monoclinic AlCaSi in C2/m, no. 12 was studied in r2SCAN, where its volume equals 21.6 Å³ per atom.

Within r2SCAN, monoclinic TaB₃ in C2/m, no. 12 is found to have a volume of 8.6 Å³ per atom.

Within r2SCAN, rhombohedral BiBa₂I in R3̄m, no. 166 is found to have a volume of 47.5 Å³ per atom.

orthorhombic CrScC₂ in Pmmn, no. 59 was studied in r2SCAN, where its volume equals 10.3 Å³ per atom.

orthorhombic CoSr₂O₃F in Aea2, no. 41 was studied in r2SCAN, where its volume equals 13.6 Å³ per atom.

KMn4As3 in P4/mmm was studied in r2SCAN, where its volume equals 22.0 Å³ per atom.

Within r²SCAN+U, tetragonal NiCsO₂ in I4̄2d, no. 122 is found to have a volume of 17.6 Å³ per atom.

Within r²SCAN+U, triclinic V₉Mn₂K₂O₁₇ in P1, no. 1 is found to have a volume of 12.3 Å³ per atom.

monoclinic In(OH)₃·H₂O in Pc, no. 7 was studied in r²SCAN+rVV10, where its volume equals 7.7 Å³ per atom.

orthorhombic CoAsTe in Pmn2₁, no. 31 was studied in r²SCAN+rVV10, where its volume equals 18.2 Å³ per atom.

vacancy-ordered double perovskite MoCs₂Cl₆ in Fm3̄m, no. 225 was studied in PBE, where its volume equals 33.1 Å³ per atom. In experiments on it, the volume is 29.58 Å³/atom (293 K, diffraction).

cubic La₄C₃ in I4̄3d, no. 220 was studied in r2SCAN, where its volume equals 22.0 Å³ per atom.